Crystal & Space group & System & Method & Remark & Result & expt. \\
\hline
AuCuBr6 & P3 & - & PET-OMAD-S (machine-learned potential) & - & G$_{Hill}$ 8.63 GPa; Hill-averaged Young's modulus 22.98 GPa; ω$_{max}$(Γ) of the simulation cell 205.3 cm^-1; relative energy E$_{rel}$ (reference: R$\bar{3}$ ordering) 7.892 meV per atom; Poisson's ratio (Voigt–Reuss–Hill average) 0.332; polycrystalline P-wave velocity 2.412 km s⁻¹ & - \\
Rh$_{2}$VAl & Fm$\bar{3}$m & - & vdW-DF-cx & - & calculated bandgap 0.00 eV & - \\
MgZnMo$_{2}$As$_{4}$ & P$\bar{3}$m1 & - & r2SCAN & - & mean atomic volume 17.8 Å^3/atom & - \\
Pb$_{2}$Sn$_{2}$HgS$_{5}$ & Cm & +1% biaxial strain in the (001) plane & PBEsol & - & mean atomic volume 24.8 Å^3/atom & - \\
Co$_{3}$Al$_{2}$ & R$\bar{3}$m & +1.6% uniaxial strain along [0001], other dimensions held & MACE-MPA-0 (machine-learned potential) & - & energy relative to the unstrained structure 2.654 meV per atom; longitudinal stress in uniaxial tension (+) or compression (−) 4.046 GPa & - \\
Pt2Mo-type VNi$_{2}$ & - & - & WC & - & electronic DOS in a window of about ±0.2 eV centered on the Fermi energy 0.854 states/eV per atom; ⟨v$_{F}$⟩ 3.482 10⁵ m/s & - \\
LaIr$_{2}$Ga$_{2}$ & P4/nmm & - & LDA & doubtful: it includes the strain energy of another functional's geometry & formation energy per atom -0.73 eV atom⁻¹ & - \\
CaEu$_{2}$Al$_{6}$Ge$_{6}$ & P$\bar{3}$1m & -4.5% biaxial strain in the (0001) plane & PBEsol & - & strain perpendicular to the (0001) plane 3.225 % & - \\
TiRuFeGe & F$\bar{4}$3m & - & SCAN+rVV10 & - & calculated bandgap 0.59 eV & - \\
Pd$_{7}$Al$_{3}$ & C2/m & -0.8% biaxial strain in the (010) plane & SevenNet-l3i5 (machine-learned potential) & - & mean atomic volume 14.8 Å^3/atom & - \\
ZnTe & P6$_{4}$22 & - & SG4 & - & directionally averaged hole effective mass (harmonic mean) 0.117 m_e & ZnTe (phase not stated): hole mass = 0.6 m_e (directional geometric average mass) \\
Co2PtCu & P4mm & - & RPA@PBEsol & doubtful: it includes the strain energy of another functional's geometry & formation energy per atom -0.02 eV atom⁻¹ & - \\
ScBiO$_{3}$ & Cc & at 2.5 GPa & HSE06 & - & calculated direct band gap 3.894 eV & - \\
NbNi$_{2}$Pt$_{3}$Al$_{2}$ & P3m1 & - & vdW-DF-cx & doubtful: it includes the strain energy of another functional's geometry & formation energy per atom -0.54 eV atom⁻¹ & - \\
C$_{10}$H$_{12}$N$_{2}$O$_{8}$S$_{2}$ & P$\bar{1}$ & at 0.5 GPa & rVV10 & - & mean atomic volume 10.0 Å^3/atom & C10H12N2O8S2 (P-1) at ambient pressure: volume = 10.53 Å³/atom (diffraction) \\
LaZnGa & Ima2 & - & HSE06 & - & electronic DOS in a window of about ±0.2 eV centered on the Fermi energy 0.307 states/eV per atom & - \\
Ba$_{2}$LaCoO$_{6}$ & Fm$\bar{3}$m & - & MACE-MPA-0 (machine-learned potential) & - & mean atomic volume 15.0 Å^3/atom & - \\
YNiGe & P6$_{3}$/mmc & on the lattice of LaNiGe & PBEsol+SOC & - & total magnetic moment per atom 0.00 μ_B/atom & - \\
MgPt$_{2}$ & Fd$\bar{3}$m & on the lattice of MgNi2 & HSE06 & - & electronic DOS in a window of about ±0.2 eV centered on the Fermi energy 0.320 states/eV per atom & - \\
LiLu$_{2}$NbO$_{6}$ & P2$_{1}$/c & +1.6% biaxial strain in the (010) plane & HSE06 & - & calculated bandgap 5.20 eV & - \\
ScRhPtSn & I$\bar{4}$m2 & +3% biaxial strain in the (110) plane & MVS & - & electronic DOS in a window of about ±0.2 eV centered on the Fermi energy 0.418 states/eV per atom; ⟨v$_{F}$⟩ 2.818 10⁵ m/s & - \\
Gd2NiZn3 & Pmm2 & - & r2SCAN & - & formation energy per atom -0.36 eV atom⁻¹ & - \\
Ru3ZnSi2 & P4/mmm & at 9 GPa & PBEsol & - & electronic DOS in a window of about ±0.2 eV centered on the Fermi energy 0.609 states/eV per atom & - \\
KLiZnO$_{2}$ & C2/m & - & SevenNet-l3i5 (machine-learned potential) & - & mean atomic volume 13.4 Å^3/atom & - \\